DFT results

## Cd3HfCl6 (C2/m)
rev-vdW-DF2 results
magnetic moment per atom: 0.00 μB per atom

## antimonyl bromide (Pcca)
an independent-particle absorption spectrum (r2SCAN, shifted to HSE06's gap) results
birefringence at a wavelength of 589 nm: 0.107
refractive index at a wavelength of 589 nm: 2.34
computed energy of the absorption threshold above the fundamental gap: 0.55 eV

## BaHgSbH (P3m1)
HSE results
computed bandgap: 0.53 eV

## Na7(HPO4)2(PO4) (Pmn21)
r²SCAN results
static εr: 5.6

## SrMg4 (I4/mmm)
r²SCAN results
density ρ: 2.06 g/cm^3
signed distance to the hull of all other phases (positive above): 120 meV per atom
cohesive energy Ec: 1.69 eV atom⁻¹
density of states at the Fermi level: 0.60 per eV per atom

## Heusler ScPd2In (Fm-3m)
GGA-PBEsol results
cell volume per atom: 17.0 Å^3/atom

## AcTe2 (P4/nmm)
r2SCAN+rVV10 results
computed bandgap: 0.00 eV

## TlAuO2 (Cmcm)
HSE results
computed direct band gap: 2.69 eV

## Mg9Se8I2 (R-3m)
r²SCAN results
ε_elec from r2SCAN: 5.39

## TlSb (Fm-3m)
r²SCAN results
cell volume per atom: 30.0 Å^3/atom
experimental value: TlSb (Pm-3m): volume 28.76 Å³/atom (diffraction)

## potassium tetrahydroborate (P3m1)
r2SCAN+rVV10 results
cell volume per atom: 11.5 Å^3/atom
experimental value: KBH4 (P42/nmc): volume 12.01 Å³/atom (diffraction)

## SrCaBe4Si4 (P2/m), without spin polarization
r²SCAN results
computed bandgap: 0.00 eV

## Eu2SnCl6 (P-62m)
r²SCAN results
remark: the magnetic order is undecided
maximum on-site magnetic moment: 6.88 Bohr magnetons
saturation magnetisation μ_0M_s: 0.73 T
min(E_non-FM) − EFM: 1 meV per magnetic atom

## La2IrAs (I41/amd)
r2SCAN+rVV10 results
density ρ: 8.27 g/cm^3
signed distance to the hull of all other phases (positive above): 172 meV per atom
cohesive energy Ec: 5.90 eV atom⁻¹

## AgGa (Pnma)
r²SCAN results
magnetic moment per atom: 0.00 μB per atom

## tin ditelluride (P3m1)
r²SCAN results
magnetic moment per atom: 0.00 μB per atom

## Ca2MgN2 (Pbcn)
r²SCAN results
cell volume per atom: 15.2 Å^3/atom

## RbLi6Te (P4/mmm)
r2SCAN+rVV10 results
magnetic moment per atom: 0.11 μB per atom

## KPbCoO4 (P2/c)
r2SCAN+rVV10 results
magnetic moment per atom: 0.00 μB per atom

## PbBiO2Br (P3m1)
r²SCAN results
density ρ: 8.16 g/cm^3

## ScRu2Si2 (I4/mmm)
r2SCAN+rVV10 results
ν_NQR of the highest-frequency ⁴⁵Sc line: 4.72 MHz

## cubic double perovskite Cs2NaBiF6
HSE results
magnetic moment per atom: 0.00 μB per atom

## demicheleite-(Br) (bismuth sulfide bromide)
DD-RSH-CAM with spin-orbit coupling results
computed bandgap: 2.36 eV
experimental value: optical gap 1.96 eV (optical absorption)

## Ba2GaSbO6 (Fm-3m), element: Sb
r2SCAN, harmonic results
r2SCAN frequency of the lowest optical mode at Γ (negative values denote imaginary frequencies): 135 cm⁻¹
frequency of the top phonon branch at Γ at the r2SCAN level, ignoring LO-TO splitting: 720 cm⁻¹
r2SCAN frequency of the softest cell-doubling mode (imaginary shown as negative): 95 cm⁻¹
max. imag. phonon freq. (r2SCAN, listed as negative, 0 if none): 0 cm⁻¹
highest r2SCAN phonon frequency: 720 cm⁻¹
r2SCAN phonon frequency averaged over all modes: 301 cm⁻¹

## BaBePb3 (Pm-3m)
r²SCAN results
density ρ: 8.60 g/cm^3
signed distance to the hull of all other phases (positive above): 331 meV per atom
cohesive energy Ec: 2.93 eV atom⁻¹
density of states at the Fermi level: 0.49 per eV per atom

## niobyl phosphate (Imm2)
an independent-particle absorption spectrum (r2SCAN, shifted to G0W0's gap) results
Abbe number: 38.2
polarization anisotropy of the absorption onset: 0.27 eV
photovoltaic efficiency limit for an absorber thickness of 500 nm: 0.0 %
optical absorption coefficient α at 315 nm: 0.00 per μm
birefringence at a wavelength of 315 nm: 0.135
refractive index at a wavelength of 315 nm: 2.04

## tetraindium tritelluride (I-43d)
a learned potential, at 300 K with vibrations, on a structure that the potential relaxed and DFT didn't results
MLIP atomic volume at 300 K with phonon contributions: 30.16 Å^3/atom
experimental value: In4Te3 (Pnnm): volume 31.62 Å³/atom (diffraction)

## NbS2Cl2 (C2/m), temperature: 300
r2SCAN+rVV10 results
vdW-corrected r2SCAN phonon thermal conductivity κph in the direction of best heat conduction at 300 K: 11.8 W/(m K)
average lattice thermal conductivity κL at 300 K without isotope scattering (Boltzmann transport equation, r2SCAN): 6.87 W/(m K)
relative weight of four-phonon processes in the scattering of heat-conducting phonons at 300 K (r2SCAN Boltzmann transport): 6 %
phonon mean free path at 50% cumulative lattice thermal conductivity at 300 K (BTE, r2SCAN): 51.2 nm

## erbium orthophosphate (Cmcm)
HSE results
remark: 4f levels left out
computed direct band gap: 8.44 eV

## VSiAs (I4mm)
r²SCAN results
enthalpy of formation: -0.26 eV atom⁻¹

## pyrite-type rhodium ditelluride
r²SCAN results
density ρ: 8.66 g/cm^3
signed distance to the hull of all other phases (positive above): 37 meV per atom
cohesive energy Ec: 3.76 eV atom⁻¹
density of states at the Fermi level: 0.66 per eV per atom
experimental value: density 8.84 g/cm³ (pyrite, polycrystal)

## Ni3CdN (Pm-3m)
PBEsol with the coupling to phonons results
electronic heat capacity coefficient γel: 12.08 mJ/(mol K²)